Calculated properties

Measurements on KBr (Fm-3m) find a volume of 35.69 Å³/atom (diffraction). According to DFT-r2SCAN, rock-salt potassium bromide has a mean atomic volume of 36.1 Å3/atom.
In the lab, TlBr (Pm-3m) shows a band gap of 2.8 eV. According to G₀W₀@PBE, CsCl-type thallium(I) bromide in Pm$\bar{3}$m (geometry: r2SCAN-rVV10) has a computed band gap of 3.03 eV.
Experiment gives PdGa (P213) a volume of 14.68 Å³/atom (295 K, diffraction). According to r²SCAN+D3, B20 PdGa has a mean atomic volume of 14.5 Å3/atom.
At the BEEF-vdW level, gamma-tungsten oxide (W$_{18}$O$_{49}$) shows a net magnetic moment μ of 0.00 μB/atom.
Experimentally, KBO2 (R-3c) has a formation enthalpy of -981.6 kJ/mol (298.15 K). According to BEEF-vdW, with its ensemble's spread, potassium metaborate in R$\bar{3}$c has a formation enthalpy of -2.33 eV/atom.
Measurements on Ge1 S3 Sn1 (P21/c) find b = 10.22, c = 6.873 Å (on the paper's own axes). According to r²SCAN+D4, Ge1 S3 Sn1 in P2$_{1}$/c has an a of 7.329 Å, a b of 10.592 Å, a lattice constant c of 6.826 Å and a β angle of 106.09 deg.
Experiment gives ErPt3 (Pm-3m) a volume of 16.63 Å³/atom (diffraction). According to optB86b-vdW, L12 ErPt$_{3}$ has a mean atomic volume of 16.9 Å3/atom.
According to vdW-DF3-opt2, K2 S5 Sn2 in C2/c has a mean atomic volume of 26.1 Å3/atom.
Measurements on CaMg(CO3)2 (R-3) find a bulk modulus of 90.7 GPa (dolomite, ordered, powder, 298 K, high-pressure synchrotron X-ray diffraction). According to r²SCAN0, Reuss's bound, as under hydrostatic pressure, dolomite (calcium magnesium carbonate) has a bulk modulus of 98 GPa.
At the DFT-r2SCAN level, Sr2SnSe5 in P21212 shows a cohesive energy per atom of 3.80 eV/atom.
According to PBE0, lithium cesium sulfate in Pnma has a formation enthalpy of -1.99 eV/atom.
Experiment gives MnSiO3 (P21/c) a bulk modulus of 102 GPa (clinopyroxene P21/c). According to DFT-PBEsol, MnSiO3 in P21/c has a bulk modulus of 80 GPa.
In the lab, CdS (P63mc) shows a static permittivity of 9.5 (298 K). According to RPBE, wurtzite cadmium sulphide has a static dielectric constant κ of 10.4.
In experiments on AgI (F-43m), the refractive index is 2.22 (sphalerite, at 589 nm). In experiments on AgI (iodyrite, P63mc), the size of the birefringence is 0.01 (single crystal, at 589 nm). At the HSE06+D3 level, silver iodide in F$\bar{4}$3m (remark: of the electrons alone, at long wavelengths) shows an index of refraction of 2.12 and a birefringence of 0.000.
According to DFT-r2SCAN, chromium gallium carbide in P6$_{3}$/mmc has a cohesive energy per atom of 4.46 eV/atom.
When VN (Fm-3m) is measured, the cohesive energy is 6.34 eV per atom (NaCl type). At the DFT-r2SCAN level, rock-salt vanadium nitride shows a cohesive energy per atom of 5.95 eV/atom.